DFT results

With PBE+D3(BJ), we obtain for ordered AlSe0.25S0.75 in P-6m2, no. 187 a theoretical band gap of 1.25 eV.
With SCAN, we obtain for cadmium chloride in Pnnm, no. 58 (using the CaCl2 cell parameters) a theoretical band gap of 2.60 eV. In the lab, unstrained CdCl2 (R-3m) shows a band gap of 6.4 eV (single crystal, near-normal-incidence reflectance).
Calculations on ScAlBN3 in P3m1, no. 156 with HSEsol yield a theoretical band gap of 3.76 eV.
Calculations on Ni3Sn in R-3m, no. 166 with LDA yield a theoretical band gap of 0.00 eV. In the lab, Ni3Sn (P63/mmc) shows a band gap of 0 eV (metallic, no gap).
With HSE06@PBE, we obtain for Mg3GeO4 in Cm, no. 8 a theoretical band gap of 2.92 eV.
Calculations on Cd2AsBr in P3m1, no. 156 with HSEsol yield a theoretical band gap of 0.00 eV.
With vdW-DF-cx, we obtain for NbVN2 in P3m1, no. 156 (uniaxially strained by +2% along [1-100]) a theoretical band gap of 0.00 eV.
With TPSS, we obtain for TiHf2NbO8 in Cmm2, no. 35 a theoretical band gap of 0.00 eV.
Calculations on K4BeP2 in R-3m, no. 166 with r²SCAN yield a theoretical band gap of 1.50 eV.
Calculations on ordered Ti0.5Zr0.5O2 in R-3m, no. 166 (pressure: 10 GPa) with TPSS yield a theoretical band gap of 1.90 eV. Experimentally, Ti0.5Zr0.5O2 (alloy, Pbcn) at ambient pressure has a band gap of 3.65 eV (diffuse reflectance at room temperature).
Calculations on SnHfSi2O8 in Pmmm with LDA yield a theoretical band gap of 2.00 eV.
With r²SCAN, we obtain for LuBiAl2O6 in P4/mmm, no. 123 a theoretical band gap of 3.41 eV.
Calculations on PbSi4C7 in P-6, no. 174 (pressure: 2 GPa) with GW (G0W0@PBE) yield a theoretical band gap of 0.41 eV.
Calculations on CsCl-type thallium bromide in Pm-3m, no. 221 with LDA yield a theoretical band gap of 1.42 eV. In the lab, TlBr (Pm-3m) shows a band gap of 2.7 eV (CsCl type, approximate).
With HSE, we obtain for Al2Sc2InGa2N7 in Imm2, no. 44 a theoretical band gap of 2.50 eV.
Calculations on thenardite (sodium sulfate) with HSE06@PBE yield a theoretical band gap of 7.16 eV.